Simulation summary

crystal & symmetry & case & theory & calculated Eg [eV] & expt. \\
\hline
Ga5FeOs4 & P4/mmm & - & DFT-r2SCAN & 0.0 & - \\
NiIrMnTa & Pmmm & - & OFR2 & 0.0 & - \\
Au4Cu5Hf & C2/m & - & AM05 & 0.0 & - \\
GaCo3Mn5Nb3 & P3m1 & - & DFT-HSE06 & 0.0 & - \\
TiSe5 & Cmcm & +1.2% biaxial strain in the (010) plane & HSEsol & 0.0 & - \\
NiCo2Nb3Si3 & P3m1 & - & DFT-r2SCAN & 0.0 & - \\
In3Al4AsP6 & R3m & - & DFT-r2SCAN & 0.9 & - \\
Mg2AsN3 & Cmc21 & +1.12% shear strain between [100] and [001] & DFT-PBEsol & 2.6 & - \\
MgHgSe2 & R3m & - & LC-ωPBE & 5.5 & - \\
HI3 & P21/m & - & HSE06+D3 & 1.8 & - \\
Ti2ZrHfSe2Te6 & Pm & - & sX-LDA & 0.0 & - \\
Ni7Fe2 & P-62m & - & r²SCAN-L & 0.0 & - \\
SnCuAgY & F-43m & on the lattice of YAgCuPb & optPBE-vdW & 0.0 & - \\
AuFeAs4 & P2/m & - & BEEF-vdW & 0.0 & - \\
Sn2NiLa & Cmcm & -0.8% biaxial strain in the (001) plane & DFT-r2SCAN & 0.0 & - \\
TiZr3Se8 & P-43m & - & DFT-HSE06 & 1.0 & - \\
SiSe2 (silicon diselenide) & P-3m1 & - & revM11 & 5.4 & SiSe2 (phase not stated): band gap 2.4 eV \\
Zn4RbAs3 & P4/mmm & +0.5% biaxial strain in the (001) plane & DFT-HSE06 & 0.6 & unstrained Zn4RbAs3 (P4/mmm): band gap 0.58 eV (polycrystal, Arrhenius fit of intrinsic resistivity above 595 K) \\
WTl3O3F3 & R3 & at 8 GPa & DFT-HSE06 & 3.5 & - \\
LaInGa & P63/mmc & - & MN12-SX & 0.0 & - \\
LiTiSn2O6 & I4/m & - & DFT-HSE06 & 0.0 & - \\
C8H4N2Se2 & P21/c & at 0.5 GPa & r²SCAN+D3(BJ) & 2.9 & - \\
rutile-type ruthenium oxide & - & - & rev-vdW-DF2 & 0.0 & band gap 0 eV (rutile, metallic, no gap) \\
AlAg2BaTe4 & I-42m & on the lattice of BaAg2AlSe4 & DFT-r2SCAN & 0.0 & - \\